Q: What does optB88-vdW give for h-BN (space group P63/mmc, No. 194) (+3% strain applied along the [0001] axis)?
A: The atomic volume is 9.3 Å³ per atom.
Experiment gives unstrained BN (P63/mmc) a volume of 9.04 Å³/atom (diffraction).

Task: estimate the PET-OMat-S (machine-learned potential) result for S3 Te2 Zn5 (space group C2, No. 5) (+1% strain applied along the [010] axis).
Answer: atomic volume 23.7 Å³ per atom

Q: What does PBE give for TiMo (space group Cmmm)?
A: The DOS within ~0.2 eV of EF is 1.223 states/eV per atom and the ⟨vF⟩ is 4.378 10⁵ m/s.

Task: estimate the LAK result for Bi1 Na1 O8 Ti4 (space group R3m, No. 160) (remark: doubtful: it includes the strain energy of another functional's geometry).
Answer: E_f -2.68 eV/atom

Task: estimate the PBEsol result for Hf1 O4 Ti1 (space group P-421m, No. 113) ((001) in-plane biaxial strain of +2.4%).
Answer: cell parameter a 4.824 Å, cell length c 6.077 Å, ρ_calc 6.819 g cm⁻³, nearest-neighbor distance averaged over all atoms 1.967 Å, minimum first-shell coordination distance d_min of O 1.921 Å and maximum first-shell bond length around oxygen 2.106 Å
In experiments on unstrained Hf1 O4 Ti1 (Pbcn), the density is 7.21 g/cm³.

Task: estimate the MACE-MPA-0 (machine-learned potential) result for L12 NbZn3.
Answer: GH 88.22 GPa, E_Hill 225.3 GPa, C11 245.8 GPa, C12 129.6 GPa, C44 116.7 GPa and VRH Poisson's ratio 0.277

Task: estimate the PET-OMat-S (machine-learned potential) result for Ni1 O6 Ta2 (space group P-1, No. 2).
Answer: GH 46.05 GPa, E_Hill 116.4 GPa, VRH Poisson's ratio 0.264, aggregate compressional wave velocity VP 4.413 km/s, speed of sound (shear waves, polycrystal) 2.498 km/s and Debye temperature ΘD from the average sound velocity 352.5 K

Task: estimate the HSE06 result for TiSiO4 (space group Cmmm) (-1.6% biaxial strain in the (010) plane).
Answer: computed smallest direct gap 2.591 eV

Task: estimate the MACE-MPA-0 (machine-learned potential) result for Hf3 O8 Zr1 (space group C2/m, No. 12).
Answer: atomic volume 14.4 Å³ per atom

Task: estimate the LDA result for TiNbCSi (space group R3m) (remark: doubtful: it includes the strain energy of another functional's geometry).
Answer: E_f -0.64 eV/atom

Task: estimate the PBE+D3(BJ) result for S3 Se5 V2 W2 (space group Pm, No. 6) (using the W2Mo2S3Se5 cell parameters) (remark: doubtful).
Answer: DOS within ~0.4 eV of EF 0.496 states/eV per atom

Q: What does SCAN give for Al1 Mo1 W1 (space group Imm2, No. 44) (under 4 GPa pressure)?
A: The DOS within ~0.2 eV of EF is 0.580 states/eV per atom and the ⟨vF⟩ is 5.273 10⁵ m/s.

Q: What does SevenNet-0 (machine-learned potential) give for Cu4 Sc1 Y3 (space group Im-3m, No. 229) ((111) in-plane biaxial strain of -0.5%)?
A: The energy relative to the unstrained structure is 0.325 meV/atom and the avg. in-plane stress (+ = tension) is -0.518 GPa.

Task: estimate the PBE+D3(BJ) result for Ga8 S1 Se7 (space group P3m1, No. 156).
Answer: average electron effective mass 0.13 m_e

Task: estimate the PBE result for Ta2WC3 (space group P-3m1).
Answer: DOS at the Fermi level 0.397 states/eV per atom

Task: estimate the rSCAN result for Bi2 Sb1 Te3 (space group P-3m1, No. 164).
Answer: DOS at the Fermi level 0.523 states/eV per atom

Task: estimate the revTPSS result for Se1 Te1 Zn2 (space group P3m1, No. 156).
Answer: computed VBM–CBM gap 0.75 eV
Measurements on ZnSe0.5Te0.5 (alloy, F-43m) find a band gap of 2.12 eV.

Q: What does PBEsol give for Ba1 O6 Sr1 Ti2 (space group Fm-3m, No. 225) (+1.5% (111) biaxial strain, out-of-plane dimension fixed)?
A: The nearest-neighbor distance averaged over all atoms is 2.153 Å, the minimum first-shell coordination distance d_min of Sr is 2.802 Å and the maximum first-shell bond length around strontium is 2.830 Å.

Q: What does r2SCAN give for PbSi2C2Sn (space group P3m1) (remark: doubtful: it includes the strain energy of another functional's geometry)?
A: The E_f is 0.56 eV/atom.

Task: estimate the revTPSS result for As1 Br1 Fe2 (space group P-6m2, No. 187) (spin-polarized, FM).
Answer: magnetization M 0.97 Bohr magnetons per atom

Task: estimate the r2SCAN result for In1 Na3 O2 (space group Pmmm, No. 47).
Answer: computed VBM–CBM gap 0.00 eV

Task: estimate the PBE+D4 result for Na (space group Im-3m, No. 229).
Answer: DOS within ~0.2 eV of EF 0.449 states/eV per atom, ⟨vF⟩ 11.03 10⁵ m/s, GH 2.84 GPa, E_Hill 7.59 GPa, C11 8.76 GPa and C12 7.30 GPa
When it is measured, the shear modulus is 2.53 GPa, the Young's modulus is 6.79 GPa (bcc), the C11 is 7.39 GPa (cubic, single crystal, 299 K) and the C12 is 6.1 GPa (bcc, single crystal, 298 K).

Task: estimate the rev-vdW-DF2 result for Br2 Mn1 (space group C2/m, No. 12) (under 4.5 GPa pressure).
Answer: maximum first-shell bond length around manganese 2.625 Å and ΔV/V0 -12.51 %

Q: What does HSE06 give for a 2D form of Bi2 Se1 Te2 (remark: doubtful)?
A: The valence band maximum below the vacuum level is 6.23 eV.